With PBEsol, we obtain for orthorhombic TaW4Mo (Cmm2, orthorhombic) an intrinsic resistivity at 300 K of 5.8 μΩ-cm. With PBEsol, we obtain for antiperovskite Sc3InN (Pm-3m, cubic) an intrinsic resistivity at 300 K of 19.4 μΩ-cm. Calculations on VRh2Cu (Ama2) (on the lattice of VRh2Pt) with PBEsol yield an intrinsic resistivity at 300 K of 63.6 μΩ-cm. Calculations on cubic Mg2PtCu (Fm-3m, cubic) with r2SCAN yield an intrinsic resistivity at 300 K of 5.6 μΩ-cm. With PBEsol, we obtain for hexagonal YAgAl (P-62m, hexagonal) (constrained to the YCuAl lattice) an intrinsic resistivity at 300 K of 26.1 μΩ-cm. Calculations on cubic VZn3 (Pm-3m, cubic) with PBEsol yield an intrinsic resistivity at 300 K of 11.2 μΩ-cm. Calculations on rhombohedral CaScSe2 (R-3m, rhombohedral) (constrained to the CaYSe2 lattice) with r2SCAN yield an intrinsic resistivity at 300 K of 45.4 μΩ-cm. Calculations on V2AlC MAX phase (-1% isotropic strain within the (10-10) plane) with PBEsol yield an intrinsic resistivity at 300 K of 15.3 μΩ-cm. Experiment gives unstrained V2AlC (P63/mmc) a resistivity of 25 μΩ cm (300 K). Calculations on tetragonal BaPdSi3 (I4mm, tetragonal) with PBEsol yield an intrinsic resistivity at 300 K of 21.0 μΩ-cm. With r2SCAN, we obtain for Zr2RuSi2 (P4/mbm) an intrinsic resistivity at 300 K of 54.1 μΩ-cm. Calculations on MgScAu2 (P63/mmc) with r2SCAN yield an intrinsic resistivity at 300 K of 24.3 μΩ-cm. Calculations on tetragonal TaNi2Si2 (I4/mmm, tetragonal) (constrained to the HfNi2Si2 lattice) with PBEsol yield an intrinsic resistivity at 300 K of 27.5 μΩ-cm.